Calculated properties

Calculations on Ga2AlPAs2 (space group P3m1) with GFN1-xTB (tight binding) yield a GH of 29.87 GPa, a Young's modulus (Voigt–Reuss–Hill average) of 75.99 GPa, a c11 of 99.75 GPa, a c12 of 36.80 GPa, a c13 of 30.83 GPa and a c33 of 104.1 GPa. Calculations on MnCdTe₂ (space group Cm) (+0.75% shear strain between [100] and [010]) with vdW-DF2 yield a max. atomic spin moment ms of 4.428 μ_B, a strain energy of 0.082 meV atom⁻¹ and a shear stress σs of 0.094 GPa. Calculations on MgBaK₂P₂O₈ (space group P3̄m1) with GGA-PBEsol yield an incompressibility of 82 GPa. Calculations on Hf₂Si₃C₄Ge (space group R3m) (-1.5% biaxial strain in the (0001) plane) with rev-vdW-DF2 yield an a-axis length of 3.144 angstrom, a cell parameter along the c axis of 46.80 angstrom, a density of 6.987 g/cm^3, a mean nearest-neighbour distance of 1.993 angstrom, a minimum distance from Hf to its nearest neighbors of 2.057 angstrom and a maximum distance from Hf to its first-shell neighbors of 2.263 angstrom. With GGA-PBEsol, we obtain for Al₂In₂N₃P (space group Pmm2) (+0.75% biaxial strain in the (001) plane) a mean atomic volume of 15 A^3/atom. Calculations on PtBaSi₃ (space group I4mm) (-1.5% uniaxial strain along [001]) with r²SCAN yield a mean atomic volume of 20 A^3/atom. With r²SCAN, we obtain for ZnNi₂Ti (space group Fm3̄m) a mean atomic volume of 12 A^3/atom. With PET-OMat-S (machine-learned potential), we obtain for Sn₂NiCu₂Ag₃ (space group Pm) a lowest zone-centre optic mode frequency (negative when imaginary) of 47.45 cm-1. With PET-MAD-S 1.6 (machine-learned potential), we obtain for Zn₂PdRu (space group Pmm2) (remark: without LO-TO splitting) a highest optical phonon frequency at Γ of 259 cm-1. With GGA-PBE, we obtain for BaSrZrPbO6 (space group Pmm2) (on the lattice of BaSrTiPbO6) a mean nearest-neighbour distance of 2.187 angstrom and an average of the 5 shortest interatomic distances from the Zr site of 2.025 angstrom. Calculations on Mg₃Cd₃S₅Te (space group P3m1) (+4.5% shear strain between [0001] and [1-100]) with MACE-MPA-0+D3(BJ) (machine-learned potential) yield a strain energy of 1.024 meV atom⁻¹ and a shear stress σs of 0.241 GPa. Calculations on V₂CrInO₈ (space group C2/m) with GGA-PBEsol yield a minimum distance from V to its nearest neighbors of 1.664 angstrom and a maximum distance from V to its first-shell neighbors of 1.785 angstrom. With GGA-PBEsol, we obtain for PbGeSSe (space group Pmc21) a maximum distance from Pb to its first-shell neighbors of 3.558 angstrom. With MACE-MPA-0 (machine-learned potential), we obtain for NbRuMn₂O₆ (space group R3) (remark: not the ground state) an incompressibility of 160 GPa. Experimentally, AlAgO2 (Pna21) has a = 5.431, b = 6.98, c = 5.375 Å (diffraction, on the paper's own axes). With GGA-PBEsol, we obtain for AlAgO₂ (space group Pna2₁) (-2.4% biaxial strain in the (010) plane) an a-axis length of 5.223 angstrom, a cell parameter along the b axis of 7.088 angstrom, a cell parameter along the c axis of 5.316 angstrom, a density of 5.632 g/cm^3, a mean nearest-neighbour distance of 1.894 angstrom and a minimum distance from Ag to its nearest neighbors of 2.301 angstrom. With rev-vdW-DF2, we obtain for Re₂VTa (space group P2/m) (on the lattice of TaNbRe2) a near-Fermi-level density of states (DOS, window half-width ≈ 0.2 eV) of 0.621 states/eV per atom and an average Fermi velocity of 5.103 10⁵ m/s.